Q: What does DFT-r2SCAN give for TaCo2 in Fd-3m (on the lattice of PuCo2) (remark: doubtful)?
A: The lowest optical phonon at the zone centre (negative if imaginary) is 92.08 cm⁻¹.

Q: What does DFT-HSE06 give for RuGa2 in Fddd (+0.5% biaxial strain in the (001) plane)?
A: The lattice constant a is 4.750 Å, the lattice constant b is 8.213 Å, the lattice constant c is 8.654 Å, the density is 9.464 g/cm³, the mean distance to the nearest neighbour is 2.553 Å and the shortest distance from Ga to its first shell of neighbours is 2.553 Å.
Experiment gives RuGa2 (orthorhombic TiSi2 type, Fddd) a = 8.19, c = 8.712 Å (ceramic, powder XRD, on the paper's own axes).

Q: What does r2SCAN+D3(BJ) give for NbSn2S2Se4 in #156 (-2.4% biaxial strain in the (0001) plane)?
A: The strain normal to the (0001) plane is 1.175 %.

Q: What does DFT-HSE06 give for Ir3Rh3Pt2Al8 in #42 (Fmm2 order with 71% unlike pairs)?
A: The density of states within about 0.4 eV of the Fermi level is 0.204 states/eV per atom.

Task: estimate the DFT-r2SCAN result for LaInS2 in R-3m (at 1 GPa).
Answer: electron effective mass 1.36 m_e

Q: What does DFT-HSE06 give for fergusonite yttrium orthoniobate in #15 (-0.75% biaxial strain in the (010) plane)?
A: The theoretical band gap is 5.3 eV.
When unstrained YNbO4 (C2/c) is measured, the optical gap is 4.3 eV (luminescence excitation spectrum).

Q: What does DFT-PBEsol give for LaCo in #194 (-0.5% biaxial strain in the (0001) plane)?
A: The density of states within about 0.2 eV of the Fermi level is 0.708 states/eV per atom, the mean Fermi velocity is 3.697 10⁵ m/s, the spin polarisation near the Fermi level is -2.45 %, the largest spin moment on one atom is 0.675 μB, the magnetocrystalline anisotropy (positive for an easy axis) is -0.251 meV/atom and the magnetocrystalline anisotropy per volume (positive for an easy axis) is -1.883 MJ/m³.

Q: What does DFT-PBEsol give for cupric molybdate in #125 (remark: doubtful: two programs disagree under PBEsol)?
A: The extinction coefficient at 193 nm is 1.481.

Task: estimate the OFR2 result for Lu4GeAsSe2 in #10 (remark: doubtful: it includes the strain energy of another functional's geometry).
Answer: formation energy -1.6 eV/atom

Task: estimate the MVS result for MgAg2Mn2O6 in R-3.
Answer: magnetic moment 0.5 μB/atom

Q: What does PBEsol+DMFT give for C4H8CuN2O4 in #14 (at 4 GPa)?
A: The largest lasting moment of a d shell in the paramagnet is 0.807 μB and the largest instantaneous moment of a d shell is 0.912 μB.

Task: estimate the GAM result for HfNi6Ge6 in #191 (-0.75% biaxial strain in the (0001) plane).
Answer: density of states within about 0.4 eV of the Fermi level 0.592 states/eV per atom, energy relative to the unstrained cell 1.918 meV/atom and mean in-plane stress, positive in tension -2.784 GPa

Task: estimate the optB88-vdW result for YC in P-6m2.
Answer: volume 17 Å³/atom

Q: What does DFT-r2SCAN give for antifluorite Mg2Ge in Fm-3m (+1% uniaxial strain along [001])?
A: The median energy of the optical transitions is 3.222 eV, the energy relative to the unstrained cell is 0.735 meV/atom and the uniaxial stress, positive in tension is 1.168 GPa.

Task: estimate the DFT-r2SCAN result for Ni5Co2Sn in #139.
Answer: elastic constant C13 155.7 GPa, elastic constant C33 269.8 GPa, elastic constant C44 108.3 GPa, largest spin moment on one atom 2.035 μB and Poisson's ratio (Hill average) 0.325

Q: What does MACE-MPA-0 (machine-learned potential) give for ScPt2Zn2 in #123?
A: The formation energy is -0.7 eV/atom.